Calculated properties

When CaZrO3 (Pm-3m) is measured, the volume is 12.99 Å³/atom (diffraction). DFT (PBE) gives calcium zirconium oxide in Imma a cell volume per atom of 13 Å3/atom.
DFT (LDA) predicts that TiCa2GeN4 in I-4 has a cell volume per atom of 13 Å3/atom.
SevenNet-0 (machine-learned potential) predicts that TiSi2O6 in C2 has a cell volume per atom of 16 Å3/atom.
DFT (LDA) predicts that delafossite CuYO2 in R-3m has a cell volume per atom of 15 Å3/atom.
DFT (PBE) gives AuCuI2 in P3m1 a cell volume per atom of 31 Å3/atom.
DFT (PBE) gives Li2PtSb in F-43m a cell volume per atom of 16 Å3/atom.
PET-OMAD-S (machine-learned potential) gives Nb3C2N in P6_322 a cell volume per atom of 11 Å3/atom.
MACE-MPA-0+D3(BJ) (machine-learned potential) predicts that NbTaSc2O8 in Immm has a cell volume per atom of 12 Å3/atom.
DFT (PBE) gives Zn2SSe in R3m a cell volume per atom of 22 Å3/atom.
DFT (PBEsol) gives NiPtGeSi in Pmc2_1 a cell volume per atom of 14 Å3/atom.
When MgO (Fm-3m) is measured, the volume is 9.34 Å³/atom (diffraction). PBE+D3(BJ) predicts that MgO in F-43m has a cell volume per atom of 12 Å3/atom.
SevenNet-l3i5 (machine-learned potential) gives CuNiFe in P3m1 a cell volume per atom of 11 Å3/atom.